Calculated properties

formula, symmetry, system, functional, remark, maximum zone-center phonon frequency (no LO-TO splitting) [cm^-1], experiment
RuCo₂Si, Fm3̄m, -, PBEsol, without LO-TO splitting, 271, -
LiPb2LaTi4O12, I4/mmm, -, SevenNet-l3i5 (machine-learned potential), without LO-TO splitting, 817, -
NbTe2, -, sheet, PBE, without LO-TO splitting, 268, -
SrMgS2, R-3m, +1% uniaxial strain along [11-20], PBE, without LO-TO splitting, 270, -
Cd2BiBr, P-6m2, -, PET-OMat-S (machine-learned potential), without LO-TO splitting, 94, -
ordered Si₀.₅Ge₀.₅, Imm2, -, PBE, without LO-TO splitting, 450, "Si0.5Ge0.5 (diamond-type random alloy, Fd-3m): highest zone-centre phonon 490 cm⁻¹ (film, 300 K, Raman scattering)"
MgSeO4, Cmcm, -, PBE, without LO-TO splitting, 917, -
trigonal BaSi2, P-3m1, -, r2SCAN, without LO-TO splitting, 402, "BaSi2 (orthorhombic, Pnma): highest zone-centre phonon 486 cm⁻¹ (film, Raman microscopy)"
HfRbCsI₆, F4̄3m, -, PBEsol, without LO-TO splitting, 152, -
TiSiC₂, P6₃mc, at p = 8 GPa, CHGNet 0.3.0 (machine-learned potential), without LO-TO splitting, 814, -
δ-tungsten mononitride, -, "under biaxial strain of -2.25% in the (0001) plane, other dimensions fixed", PBEsol, without LO-TO splitting, 543, -
A15 AlV₃, -, -, PBEsol, without LO-TO splitting, 363, -
Ta₂VC₃, P3̄m1, -, MACE-MPA-0 (machine-learned potential), without LO-TO splitting, 634, -
AlInCo₄B₄, Cmmm, -, PET-OMat-S (machine-learned potential), without LO-TO splitting, 930, -
La₂ZnTiO₆ (lanthanum zinc titanate), Fm3̄m, -, SevenNet-0 (machine-learned potential), without LO-TO splitting, 778, -
antiperovskite SnCa₃O, Pm3̄m, "under biaxial strain of +1.5% in the (001) plane, other dimensions fixed", PBEsol, without LO-TO splitting, 301, -
CrRuCN, P6₃mc, -, SevenNet-l3i5 (machine-learned potential), without LO-TO splitting, 673, -
CoSrOSe, Cmcm, -, SevenNet-l3i5 (machine-learned potential), without LO-TO splitting, 532, -
Ge₃C, P3m1, -, LDA, without LO-TO splitting, 627, -
AsPTe₃, C2/m, -, optB88-vdW, without LO-TO splitting, 263, -
GaInPAs, R3m, biaxially strained by -0.75% in the (0001) plane, LDA, without LO-TO splitting, 325, -
H₄NF phase I, -, -, LDA, without LO-TO splitting, 3058, "highest zone-centre phonon 2876 cm⁻¹ (powder, Raman spectroscopy)"
Ag2ClI, P3m1, -, PET-MAD-S 1.6 (machine-learned potential), without LO-TO splitting, 182, -
MoNbN₂, P3̄m1, -, PET-OMat-S (machine-learned potential), without LO-TO splitting, 506, -